When ordered Mg0.5Zn0.5O (space group R-3m) ((0001) in-plane biaxial strain of -1.5%) is calculated with PBE (remark: without LO-TO splitting), the highest Γ-point phonon frequency is 534 cm⁻¹.

When MgMnSeTe (space group Pm) is calculated with PET-OMat-S (machine-learned potential) (remark: without LO-TO splitting), the highest Γ-point phonon frequency is 240 cm⁻¹.

We ran PBEsol on InAlSb2 (space group P3m1) (remark: without LO-TO splitting) and found that its highest Γ-point phonon frequency is 305 cm⁻¹.

When ZnSe (space group P4/nmm) ((001) in-plane biaxial strain of +1.5%) is calculated with r2SCAN+D3(BJ) (remark: without LO-TO splitting), the highest Γ-point phonon frequency is 238 cm⁻¹. Experiment gives unstrained ZnSe (zinc blende, F-43m) a highest zone-centre phonon of 205 cm⁻¹ (powder, 300 K, Raman scattering).

We ran PET-MAD-S 1.6 (machine-learned potential) on HfIrSi2 (space group Pmn2_1) (remark: without LO-TO splitting) and found that its highest Γ-point phonon frequency is 389 cm⁻¹.

We ran PET-OMat-S (machine-learned potential) on Ca3Ag3P2As (space group P-6) (remark: without LO-TO splitting) and found that its highest Γ-point phonon frequency is 241 cm⁻¹.

When KCd4P3 (space group R-3m) ((0001) in-plane biaxial strain of -1.5%) is calculated with PET-OMAD-S (machine-learned potential) (remark: without LO-TO splitting), the highest Γ-point phonon frequency is 281 cm⁻¹.

When rocksalt LiCl (space group Fm-3m) is calculated with PBEsol (remark: without LO-TO splitting), the highest Γ-point phonon frequency is 206 cm⁻¹. In experiments on LiCl (Fm-3m), the highest zone-centre phonon is 201 cm⁻¹ (film, far-infrared transmission).

We ran PBEsol on marcasite-type FeP2 (space group Pnnm) (+4.5% biaxial strain in the (001) plane) (remark: without LO-TO splitting) and found that its highest Γ-point phonon frequency is 430 cm⁻¹.

When a two-dimensional (2D) nanosheet of AuC12 is calculated with PET-OMat-S (machine-learned potential) (remark: without LO-TO splitting), the highest Γ-point phonon frequency is 1564 cm⁻¹.

We ran MACE-MPA-0+D3(BJ) (machine-learned potential) on AgCuCl2 (space group P3m1) (remark: without LO-TO splitting) and found that its highest Γ-point phonon frequency is 257 cm⁻¹.

When CuAu-ordered CuInS2 (space group P-4m2) (+1% uniaxial strain along [100]) is calculated with PET-OMAD-S (machine-learned potential) (remark: without LO-TO splitting), the highest Γ-point phonon frequency is 296 cm⁻¹. Experiment gives unstrained CuInS2 (I-42d) a highest zone-centre phonon of 328 cm⁻¹ (infrared spectroscopy).

When a two-dimensional (2D) nanosheet of WMoS2Se2 is calculated with Stillinger-Weber (force field) (remark: without LO-TO splitting), the highest Γ-point phonon frequency is 466 cm⁻¹.

When NaBiF2Br2 (space group P4mm) ((001) in-plane biaxial strain of +1%) is calculated with PBE (remark: without LO-TO splitting), the highest Γ-point phonon frequency is 275 cm⁻¹.

We ran MACE-MPA-0+D3(BJ) (machine-learned potential) on YLuIn2O6 (space group I-42m) (remark: without LO-TO splitting) and found that its highest Γ-point phonon frequency is 834 cm⁻¹.

We ran PBE on Al3PAsSb (space group P3m1) (remark: without LO-TO splitting) and found that its highest Γ-point phonon frequency is 407 cm⁻¹.